Computed values

Formula & Symmetry & Case & Functional & Remark & Result & measured \\
\hline
Cr6GaAs & Pm-3, No. 200 & - & DFT-r2SCAN & - & a-axis lattice constant 4.539 angstrom & - \\
La3NiInS7 & P6_3, No. 173 & - & DFT-r2SCAN & not the ground state & a-axis lattice constant 10.11 angstrom; length of lattice vector c 6.390 angstrom & a = 10.147, c = 6.283 Å (173 K, X-ray diffraction) \\
SrCaH2B5O10Cl & P1 & Si substituting for B (site 5 of 5), 1 in 10 & DFT-r2SCAN & - & a-axis lattice constant 6.498 angstrom; b-axis length 6.529 angstrom; length of lattice vector c 6.744 angstrom; average bond length at the dopant site (4 nearest neighbors) 1.623 angstrom; atomic volume change ΔΩ/Ω0 3.712 % & - \\
Ti4Ni3 & R-3 & Mn substituting for Ti (site 1 of 3), 1 in 16 & DFT-r2SCAN & - & a-axis lattice constant 11.19 angstrom; length of lattice vector c 5.236 angstrom; average bond length at the dopant site (14 nearest neighbors) 2.716 angstrom; atomic volume change ΔΩ/Ω0 -1.663 % & - \\
PbSnBeSe3 & P2_1/m, No. 11 & - & DFT-PBEsol & - & a-axis lattice constant 8.841 angstrom; b-axis length 3.953 angstrom; length of lattice vector c 8.993 angstrom; calculated density 6.102 g/cm3; average nearest-neighbor distance ⟨dNN⟩ 2.529 angstrom; angle β between the conventional lattice vectors a and c 97.97 ° & - \\
Ru3PtPd2Si3 & Pm, No. 6 & - & DFT-r2SCAN & - & a-axis lattice constant 6.095 angstrom; b-axis length 3.772 angstrom; length of lattice vector c 6.174 angstrom & - \\
aluminum & R-3m, No. 166 & - & DFT-r2SCAN & - & a-axis lattice constant 2.820 angstrom; length of lattice vector c 20.93 angstrom; calculated density 2.798 g/cm3; average nearest-neighbor distance ⟨dNN⟩ 2.820 angstrom; shortest interatomic distance d_min 2.820 angstrom & Al (phase not stated): density = 2.7 g/cm³ (293 K, cubic) \\
In2TeSe & - & two-dimensional crystal & DFT-r2SCAN & - & a-axis lattice constant 4.190 angstrom; thickness d from the bottommost to the topmost atom 5.427 angstrom & - \\
Hf4SbAs2P & P-6m2, No. 187 & substitutional In on the Sb site (In_Sb), 1 of 4 replaced & DFT-r2SCAN & - & a-axis lattice constant 3.799 angstrom; length of lattice vector c 12.99 angstrom; average bond length at the dopant site (6 nearest neighbors) 2.926 angstrom; atomic volume change ΔΩ/Ω0 0.125 % & - \\
Ta2Pt4Ni3 & C2/m, No. 12 & - & DFT-r2SCAN & - & a-axis lattice constant 8.692 angstrom; b-axis length 3.842 angstrom; length of lattice vector c 8.046 angstrom; calculated density 17.29 g/cm3; average nearest-neighbor distance ⟨dNN⟩ 2.631 angstrom; angle β between the conventional lattice vectors a and c 109.6 ° & - \\
Mn3FeB4 & Pm, No. 6 & substitutional Cr on the Fe site (Cr_Fe), 1 of 4 replaced & DFT-PBEsol & - & a-axis lattice constant 4.058 angstrom; b-axis length 2.955 angstrom; length of lattice vector c 5.361 angstrom; average bond length at the dopant site (7 nearest neighbors) 2.153 angstrom; atomic volume change ΔΩ/Ω0 0.366 % & - \\
Mg2InAl3O8 & C2/m, No. 12 & substitutional Sc on the Al site (Sc_Al) (4-fold site), 1 of 6 replaced & DFT-r2SCAN & - & a-axis lattice constant 10.21 angstrom; b-axis length 5.841 angstrom; length of lattice vector c 5.987 angstrom; average bond length at the dopant site (4 nearest neighbors) 1.975 angstrom; atomic volume change ΔΩ/Ω0 3.333 % & - \\
L12 TaCo3 & Pm-3m, No. 221 & substitutional As on the Ta site (As_Ta), 1 of 8 replaced & DFT-r2SCAN & - & a-axis lattice constant 3.589 angstrom; average bond length at the dopant site (12 nearest neighbors) 2.509 angstrom; atomic volume change ΔΩ/Ω0 -0.922 % & - \\
Zr9Mo3PdRh5 & P-31m, No. 162 & pair in the close arrangement & DFT-r2SCAN & - & a-axis lattice constant 8.080 angstrom; length of lattice vector c 11.40 angstrom; shortest Pd–Pd distance 4.665 angstrom & - \\
PtPd9Sn2 & P4/mmm, No. 123 & substitutional In on the Sn site (In_Sn), 1 of 4 replaced & DFT-r2SCAN & - & a-axis lattice constant 3.992 angstrom; length of lattice vector c 11.79 angstrom; average bond length at the dopant site (12 nearest neighbors) 2.819 angstrom; atomic volume change ΔΩ/Ω0 -0.082 % & - \\
zinc metasilicate & Ibam, No. 72 & substitutional As on the Si site (As_Si), 1 of 8 replaced & DFT-HSE06 & - & a-axis lattice constant 9.326 angstrom; b-axis length 10.68 angstrom; length of lattice vector c 5.607 angstrom; average bond length at the dopant site (4 nearest neighbors) 1.785 angstrom; atomic volume change ΔΩ/Ω0 -0.413 % & - \\